{"compound": "Pd2SrP2", "space_group": "I4/mmm", "observed": "volume = 17.48 Å³/atom (diffraction)", "method": "optB88-vdW", "mean atomic volume [Å3/atom]": 18.1}
{"compound": "zinc-blende GaAs", "space_group": "F-43m", "system": "-2.4% uniaxial strain along [110]", "observed": "unstrained GaAs (F-43m): density = 5.32 g/cm³ (semi-insulating)", "method": "DFT-PBEsol", "volumetric mass density [g cm⁻³]": 5.283, "average nearest-neighbor distance ⟨dNN⟩ [Å]": 2.446, "smallest first-neighbour distance of arsenic [Å]": 2.446, "maximum distance from As to its first-shell neighbors [Å]": 2.462, "mean transverse normal strain [%]": 0.577}
{"compound": "zinc-blende CdS", "space_group": "F-43m", "system": "+1.5% biaxial strain in the (110) plane", "observed": "unstrained CdS (P63mc): bulk modulus = 61.5 GPa", "method": "DFT-PBEsol", "compression modulus [GPa]": 57}
{"compound": "rocksalt barium telluride", "space_group": "Fm-3m", "system": "biaxially strained by +1% in the (001) plane", "method": "DFT-r2SCAN", "directionally averaged hole effective mass (harmonic mean) [mₑ]": 0.438, "strain energy per atom [meV per atom]": 1.980, "mean in-plane stress (negative in compression) [GPa]": 0.746}
{"compound": "Mo2CAl", "space_group": "P-6m2", "method": "DFT-r2SCAN", "compression modulus [GPa]": 223}
{"compound": "IrAg2Y3", "space_group": "P-3m1", "method": "DFT-PBEsol", "longitudinal sound velocity vl (polycrystalline) [km s⁻¹]": 4.078, "S-wave velocity of the polycrystalline material [km s⁻¹]": 2.040, "θD^el [K]": 245.0}
{"compound": "ordered In0.25Ga0.25Al0.5P", "space_group": "P-42m", "method": "DFT-PBEsol", "S-wave velocity of the polycrystalline material [km s⁻¹]": 3.499, "θD^el [K]": 417.2}
{"compound": "B2 MgAu", "observed": "volume = 17.48 Å³/atom (diffraction)", "method": "DFT-PBEsol", "mean atomic volume [Å3/atom]": 17.3}